DFT results

Formula	Theory	Volume [A^3/atom]	measured
L12 InPt3	r2SCAN meta-GGA	16.2	volume = 15.86 Å³/atom (diffraction)